Calculated properties

We ran rev-vdW-DF2 on Ag3Li (Pm-3m) and found that its ΔEf is -0.13 eV/atom. When As3PO4F4 (P1) is calculated with HSE06+D3(BJ), the ΔEf is -1.72 eV/atom. When Pt5Mn (Cmmm) (+1% equibiaxial strain in (010)) is calculated with HISS, the magnetic moment is 1.09 μ_B/atom. When HfPdGe (Pnma) is calculated with DFT-LDA (remark: doubtful: it includes the strain energy of another functional's geometry), the ΔEf is -0.90 eV/atom. We ran B3LYP on ordered HfS0.5Se1.5 (P-1) and found that its computed direct band gap is 1.617 eV. Experiment gives HfS0.5Se1.5 (alloy, P-3m1) a band gap of 1.35 eV (300 K, optical absorption edge). We ran r²SCAN on Rh2PdNi3Ca6 (Immm) and found that its ΔEf is -0.14 eV/atom. When AgPdZr4 (Cmmm) is calculated with HSE, the density of states within about 0.2 eV of the Fermi energy is 0.337 states/eV per atom. We ran GLLB-SC on CdCaSe2 (R-3m) (with the lattice vectors of CaMgSe2) and found that its computed energy band gap is 3.19 eV. When TaSnTiSe6 (P3m1) (+2% equibiaxial strain in (10-10)) is calculated with rev-vdW-DF2, the density of states within about 0.2 eV of the Fermi energy is 0.373 states/eV per atom. We ran HSE on TiTaC (Cm) and found that its density of states within about 0.2 eV of the Fermi energy is 0.370 states/eV per atom. When ZrHfSi2O8 (I-4) (+1.2% equibiaxial strain in (001)) is calculated with optPBE-vdW, the V/N is 10.2 Å³ per atom. We ran optB88-vdW on Sn2SiGe3 (P3m1) and found that its ΔEf is 0.11 eV/atom. We ran HSE on SnPb3MgS5 (R3m) and found that its CBM effective mass is 0.27 m₀. When AlRuBa2O6 (Fm-3m) (sheared by +3% between the [110] and [001] axes) is calculated with HSE (remark: not the ground state), the nearest-neighbor distance averaged over all atoms is 2.123 Å, the d_min(Ba–first shell) is 2.752 Å and the first-shell Ba bond distance (max.) is 2.811 Å. When zinc-blende beryllium monosulfide (-1.5% equibiaxial strain in (110)) is calculated with GGA-PBEsol, the V/N is 13.8 Å³ per atom. When W2Nb (Cmcm) (-1.2% biaxial strain in the (100) plane) is calculated with GGA-PBEsol, the V/N is 16.0 Å³ per atom. When CsMgZn3As3 (Pmm2) is calculated with DFT-LDA (remark: doubtful: it includes the strain energy of another functional's geometry), the ΔEf is -0.38 eV/atom. When CaMgGe2P4 (I-4) is calculated with r²SCAN, the low-frequency dielectric constant is 13.2. We ran DFT-LDA on InMgBr2Cl (P4/mmm) (under uniaxial strain of +1% in the [110] direction) and found that its lowest Γ-point phonon frequency excluding acoustic modes (imaginary reported as negative) is -37.91 cm^-1. We ran r²SCAN on MgCN2 (R-3m) and found that its V/N is 10.8 Å³ per atom. When AuRb4I3 (Cmmm) (at p = 6 GPa) is calculated with r²SCAN, the computed energy band gap is 3.60 eV. When GaIn2Ag3O6 (C2/m) is calculated with MACE-MPA-0 (machine-learned potential), the Hill shear modulus is 37.91 GPa, the Hill Young's modulus EH is 101.9 GPa, the Γ-point frequency of the computational cell's topmost phonon branch is 555.2 cm^-1, the mixing enthalpy with respect to R-3m AgInO2 and R-3m AgGaO2 is 11.64 meV atom⁻¹, the Poisson's ratio (Hill) is 0.344 and the polycrystalline longitudinal sound velocity is 4.813 km/s. When PbSnSi2O8 (P2/m) is calculated with GGA-PBEsol (remark: doubtful), the ⟨ε∞⟩ is 4.955 and the n∞ (orientational average) is 2.226. When LuLiS2 (P-3m1) is calculated with TASK, the CBM effective mass is 0.57 m₀. When Ru3Nb2La (P4/mmm) is calculated with HSE, the ΔEf is -0.38 eV/atom. We ran r²SCAN on ordered Y2S2.5Te0.5 (C2/m) (with the lattice vectors of Bi4S5Te) and found that its computed direct band gap is 0.875 eV. When Al5Ge (Cmmm) is calculated with r²SCAN, the λep is 0.708 and the mean free path le of conduction electrons at 300 K is 11.16 nm. When BiTe2 (C2/m) is calculated with r2SCAN+D3(BJ), the lowest Γ-point phonon frequency excluding acoustic modes (imaginary reported as negative) is 15.09 cm^-1. When GaZn3Zr2 (Pmm2) is calculated with GGA-PBEsol, the bulk elastic modulus is 121 GPa. When TaLi7O6 (R3) is calculated with WC, the V/N is 9.4 Å³ per atom. When Mo3TiZr2N6 (P312) is calculated with MGGAC, the computed energy band gap is 0.00 eV. We ran r²SCAN on CuPd3 (P63/mmc) and found that its ρab (phonon-limited, 300 K) is 9.581 μΩ·cm, its ρc (phonon-limited, 300 K) is 22.09 μΩ·cm, its λep is 0.333 and its mean free path le of conduction electrons at 300 K is 9.835 nm.